crystal & symmetry & case & method & remark & result & experimental value \\
\hline
magnesium metasilicate post-perovskite & - & Sn substituting for Si, 1 in 12 & hybrid DFT (HSE06) & - & lattice parameter a 2.712 angstrom; b-axis lattice constant 9.156 angstrom; unit cell dimension c 6.717 angstrom; mean dopant–neighbour distance over the 6 closest atoms 2.009 angstrom; ΔV$_{atom}$/V$_{atom}$ 3.115 % & - \\
Mn2Fe3Pt2Ni3 & P4mm & - & DFT (r2SCAN) & not the ground state & lattice parameter a 2.730 angstrom; unit cell dimension c 17.24 angstrom; ρ$_{calc}$ 10.90 g/cc; mean nearest-neighbor separation 2.564 angstrom; minimum nearest-neighbour distance 2.478 angstrom & - \\
Fr2 I6 Pt1 & - & (111)-oriented slab, about 13 Å thick (on the ordered crystal's own axes) & DFT-PBEsol & - & lattice parameter a 8.045 angstrom; mean nearest-neighbor separation 2.963 angstrom; thickness between the outermost atoms 9.663 angstrom & - \\
Ir1 Ta1 & Pmma & - & DFT (r2SCAN) & - & lattice parameter a 13.78 angstrom; b-axis lattice constant 2.862 angstrom; unit cell dimension c 4.827 angstrom & a = 13.661, b = 2.83, c = 4.803 Å (diffraction, on the paper's own axes) \\
infinite-layer SrCuO$_{2}$ & - & La substituting for Sr, 1 in 8 & DFT (r2SCAN) & - & lattice parameter a 3.929 angstrom; unit cell dimension c 3.423 angstrom; mean dopant–neighbour distance over the 8 closest atoms 2.544 angstrom; ΔV$_{atom}$/V$_{atom}$ 0.436 % & - \\
Mg2 Pb1 S3 & P$\bar{3}$m1 & - & hybrid DFT (HSE06) & - & lattice parameter a 3.831 angstrom; unit cell dimension c 9.632 angstrom; ρ$_{calc}$ 4.773 g/cc; mean nearest-neighbor separation 2.683 angstrom; minimum nearest-neighbour distance 2.627 angstrom & - \\
As3 Sc8 Se4 & C2/m & Al substituting for As (site 2 of 2), 1 in 6 & DFT (r2SCAN) & - & lattice parameter a 10.85 angstrom; b-axis lattice constant 10.86 angstrom; unit cell dimension c 7.663 angstrom; mean dopant–neighbour distance over the 6 closest atoms 2.739 angstrom; ΔV$_{atom}$/V$_{atom}$ 0.773 % & - \\
Au3Ag & P63/mmc & - & DFT (r2SCAN) & - & lattice parameter a 5.772 angstrom; unit cell dimension c 4.862 angstrom; ρ$_{calc}$ 16.54 g/cc; mean nearest-neighbor separation 2.881 angstrom; minimum nearest-neighbour distance 2.880 angstrom & - \\
Cr1 Na2 O4 Sc1 & P2/m & Sn substituting for Cr, 1 in 4 & DFT (r2SCAN) & - & lattice parameter a 5.370 angstrom; b-axis lattice constant 3.125 angstrom; unit cell dimension c 5.678 angstrom; mean dopant–neighbour distance over the 6 closest atoms 2.218 angstrom; ΔV$_{atom}$/V$_{atom}$ 3.717 % & - \\
LaScNiS3 & P21/m & - & DFT (r2SCAN) & - & lattice parameter a 7.795 angstrom; b-axis lattice constant 3.780 angstrom; unit cell dimension c 8.309 angstrom & - \\
Cu3 In2 Pd4 & C2/m & - & DFT (r2SCAN) & - & lattice parameter a 8.254 angstrom; b-axis lattice constant 4.068 angstrom; unit cell dimension c 8.197 angstrom & - \\
alpha-cristobalite silica & P4$_{1}$2$_{1}$2 & - & DFT (r2SCAN) & - & lattice parameter a 4.984 angstrom; unit cell dimension c 6.926 angstrom & a = 4.973, c = 6.926 Å (α-cristobalite) \\